LDA gives Hf3MoN4 in Pmn21, No. 31 (+0.8% uniaxial strain parallel to [001]) a unit-cell parameter a of 5.688 Å, a lattice constant b of 5.955 Å, a c of 5.197 Å, a density of 12.97 g/cm^3, a mean nearest-neighbour distance of 2.210 Å and a shortest Mo–neighbor distance in the first coordination shell of 2.199 Å.
rVV10 predicts that MoReTe4 in P-6m2, No. 187 has a unit-cell parameter a of 3.663 Å, a c of 13.86 Å, a density of 8.171 g/cm^3 and a mean nearest-neighbour distance of 2.753 Å.
PBEsol predicts that Ba2TiSnO6 in P4/mmm, No. 123 has a unit-cell parameter a of 5.720 Å, a c of 4.068 Å, a density of 6.702 g/cm^3, a mean nearest-neighbour distance of 2.164 Å, a shortest O–neighbor distance in the first coordination shell of 1.964 Å and a distance from oxygen to the furthest atom in its first coordination sphere of 2.081 Å.
PBEsol gives MgNiTi2O6 in R3, No. 146 (at 5 gigapascals) a unit-cell parameter a of 4.984 Å, a c of 13.59 Å, a density of 4.681 g/cm^3, a mean nearest-neighbour distance of 1.890 Å, a shortest Ti–neighbor distance in the first coordination shell of 1.858 Å and a distance from titanium to the furthest atom in its first coordination sphere of 2.082 Å.
PBE predicts that BaPb2Sn3O9 in P4/mmm (+3% biaxial strain in the (001) plane) has a unit-cell parameter a of 4.273 Å, a c of 12.21 Å, a density of 7.833 g/cm^3, a mean nearest-neighbour distance of 2.255 Å, a shortest Sn–neighbor distance in the first coordination shell of 2.021 Å and a distance from tin to the furthest atom in its first coordination sphere of 2.136 Å.
PBE gives PtNi2 in I4/mmm, No. 139 (-1.6% uniaxial strain parallel to [110]) a unit-cell parameter a of 2.665 Å, a c of 10.64 Å, a density of 13.74 g/cm^3, a mean nearest-neighbour distance of 2.520 Å, a shortest Ni–neighbor distance in the first coordination shell of 2.464 Å and a distance from nickel to the furthest atom in its first coordination sphere of 2.665 Å.
PBE+U predicts that LiCdNiF6 in P-31c has a unit-cell parameter a of 5.153 Å and a c of 9.636 Å.
PBEsol gives Y2ScInN4 in Cm (-1% biaxial strain in the (001) plane) a unit-cell parameter a of 10.91 Å, a lattice constant b of 3.311 Å, a c of 5.812 Å, a density of 6.300 g/cm^3, a mean nearest-neighbour distance of 2.280 Å and a shortest In–neighbor distance in the first coordination shell of 2.299 Å.
PBE gives Cu6SeO5 in P3m1, No. 156 (at 1.5 gigapascals) a unit-cell parameter a of 3.270 Å, a density of 5.719 g/cm^3, a mean nearest-neighbour distance of 1.902 Å and a mean radius of the first coordination shell around the oxygen site of 2.129 Å.
PBE predicts that FePt2Ge2 in Cmcm, No. 63 has a unit-cell parameter a of 3.616 Å, a lattice constant b of 12.38 Å and a c of 7.230 Å.
PBE predicts that In2PAs in P3m1 has a unit-cell parameter a of 4.285 Å, a c of 7.044 Å, a density of 4.974 g/cm^3 and a mean nearest-neighbour distance of 2.610 Å.
r2SCAN gives H2Zn2SiO5 in Imm2 a unit-cell parameter a of 8.418 Å, a lattice constant b of 10.75 Å, a c of 5.085 Å, a density of 3.477 g/cm^3 and a mean nearest-neighbour distance of 1.461 Å. In the lab, H2Zn2SiO5 (Imm2) shows a = 8.388, b = 10.718, c = 5.131 Å (diffraction, on the paper's own axes) and a density of 3.482 g/cm³ (hemimorphite, 298 K, X-ray diffraction).
PBE gives rhombohedral barium titanate a unit-cell parameter a of 5.748 Å, a c of 7.097 Å, a density of 5.720 g/cm^3 and a mean nearest-neighbour distance of 2.058 Å. When it is measured, a = 5.657, c = 6.957 Å (diffraction). When BaTiO3 (tetragonal, P4mm) is measured, the density is 6.08 g/cm³ (293 K).
PBEsol gives TiVSi in R3m, No. 160 (at 3 gigapascals) a unit-cell parameter a of 6.830 Å, a c of 13.34 Å, a density of 4.690 g/cm^3, a mean nearest-neighbour distance of 2.404 Å, a shortest Ti–neighbor distance in the first coordination shell of 2.419 Å and a distance from titanium to the furthest atom in its first coordination sphere of 2.772 Å.
PBEsol predicts that Fe2Mn in I4/mmm (-3% uniaxial strain along [110]) (remark: doubtful) has a unit-cell parameter a of 2.414 Å, a c of 10.69 Å, a density of 8.890 g/cm^3, a mean nearest-neighbour distance of 2.412 Å, a shortest Fe–neighbor distance in the first coordination shell of 2.412 Å and a distance from iron to the furthest atom in its first coordination sphere of 2.551 Å.
PBEsol predicts that YSc6N7 in R-3m, No. 166 ((0001) in-plane biaxial strain of -1.5%) has a unit-cell parameter a of 3.155 Å, a c of 55.31 Å, a density of 4.773 g/cm^3, a mean nearest-neighbour distance of 2.240 Å, a shortest Y–neighbor distance in the first coordination shell of 2.337 Å and a distance from yttrium to the furthest atom in its first coordination sphere of 2.337 Å.